## tetragonal Ga1 O4 V1 [I-4], wavelength: 1064
at 1064 nm, r²SCAN carried to HSE06's gap by Miller's rule results
maximum phase-matched d_eff at 1064 nm: 0.00 pm/V
phase-matched figure of merit d_eff²/n³ at 1064 nm: 0.00 pm²/V²
powder SHG coefficient at 1064 nm: 1.88 pm/V
d_max at 1064 nm for E(2ω) ∥ E(ω): 2.57 pm/V

## monoclinic As1 Na1 S2 [P2_1/c]
HSE06 hybrid DFT results
calculated Eg^dir: 2.07 eV
expt.: band gap = 2.23 eV

## rhombohedral Hg1 Mg1 O2 [R-3m]
r²SCAN+rVV10, averaged at 300 K results
average hole effective mass: 2.09 m₀

## MgBe2N2 [P-3m1]
PBEsol, quasi-harmonic to first order results
αL (directional mean, 300 K, PBEsol): 8.4 ×10⁻⁶ K⁻¹
mean linear CTE (300–1000 K, PBEsol): 11.6 ×10⁻⁶ K⁻¹
PBEsol Grüneisen parameter γ at 300 K: 1.44